First-principles data

Task: estimate the r²SCAN+rVV10 result for VH [Cccm] (on the lattice of TaH).
Answer: calculated electronic band gap 0.00 eV

Task: estimate the MS-B86bl result for titanium mononitride (TiN).
Answer: calculated electronic band gap 0.00 eV
In experiments on it, the band gap is 0 eV (rock-salt (B1), a metal, no gap).

Q: What does HISS give for trigonal SeTe3TiV [P3m1]?
A: The calculated electronic band gap is 0.00 eV.

Q: What does HSE06 hybrid DFT give for orthorhombic Mo2NiRu [Pmm2]?
A: The calculated electronic band gap is 0.00 eV.

Q: What does BLYP give for tetragonal Al5N6Sc [P-4m2] (biaxially strained by -0.8% in the (110) plane)?
A: The calculated electronic band gap is 2.83 eV.

Task: estimate the DFT-LDA result for trigonal Ir2Pt [P-3m1].
Answer: calculated electronic band gap 0.00 eV

Q: What does HSE06 hybrid DFT give for wurtzite magnesium selenide (biaxially strained by +3.6% in the (11-20) plane)?
A: The calculated electronic band gap is 3.27 eV.
When unstrained MgSe (zinc blende, F-43m) is measured, the band gap is 4.05 eV (300 K).

Q: What does r2SCAN meta-GGA give for LaPdGaN [P4/nmm]?
A: The calculated electronic band gap is 0.00 eV.

Task: estimate the HSE06 hybrid DFT result for rhombohedral Pb4S3Se2Zn [R3m] (with the lattice vectors of Pb4CdS3Se2).
Answer: calculated electronic band gap 1.16 eV

Q: What does r²SCAN+SOC give for orthorhombic AlCu3NbTi [Amm2] (with the lattice vectors of TiNbRu3Al)?
A: The calculated electronic band gap is 0.00 eV.

Q: What does HSE06 hybrid DFT give for orthorhombic GaRe5 [Cmmm]?
A: The calculated electronic band gap is 0.00 eV.

Task: estimate the HSE06 hybrid DFT result for cubic CMgTi3 [Pm-3m].
Answer: calculated electronic band gap 0.00 eV

Task: estimate the DFT (PBEsol) result for orthorhombic GaN6Sc2Y3 [Cmmm].
Answer: calculated electronic band gap 0.28 eV

Task: estimate the PBEsol+DMFT result for rhombohedral Mo2O6TaTi [R3].
Answer: calculated electronic band gap 0.00 eV

Q: What does r2SCAN meta-GGA give for In2GaAlTe4 [C2]?
A: The calculated electronic band gap is 0.73 eV.

Q: What does HSE06 hybrid DFT give for hexagonal In2MnZr6 [P-62m]?
A: The calculated electronic band gap is 0.00 eV.

Q: What does HSE06 hybrid DFT give for orthorhombic Al3Ga2N5 [Imm2]?
A: The calculated electronic band gap is 4.19 eV.
When Al3Ga2N5 (alloy, P63mc) is measured, the band gap is 5.0 eV (film, 10 K, band-edge photoluminescence peak).

Task: estimate the HSE06 hybrid DFT result for orthorhombic AlBP2 [Pmn21] (+1.6% strain applied along the [001] axis).
Answer: calculated electronic band gap 1.33 eV

Task: estimate the PBEsol+SOC result for B1 indium monoselenide ((001) in-plane biaxial strain of +2.25%, no out-of-plane cell relaxation).
Answer: calculated electronic band gap 0.00 eV
As measured, unstrained InSe (phase not stated) has a band gap of 1.2 eV (approximate).

Task: estimate the DD-r²SCANH result for rhombohedral F6HgPb [R-3].
Answer: calculated electronic band gap 5.16 eV

Q: What does GW (G₀W₀@r²SCAN) give for rhombohedral Al2In2P3Sb [R3m] (biaxially strained by -1% in the (11-20) plane)?
A: The calculated electronic band gap is 1.35 eV.

Task: estimate the HISS result for tetragonal WO3 [P4/ncc] (+1% biaxial strain in the (001) plane) (remark: doubtful).
Answer: calculated electronic band gap 2.40 eV
In the lab, unstrained WO3 (P21/c) shows a band gap of 2.8 eV (approximate).

Q: What does optB86b-vdW give for orthorhombic FeMn2Si [Pmmm] (remark: doubtful)?
A: The calculated electronic band gap is 0.00 eV.

Q: What does HSE06 hybrid DFT give for CaY2SnO6 [R3] (+4.5% biaxial strain in the (10-10) plane)?
A: The calculated electronic band gap is 4.94 eV.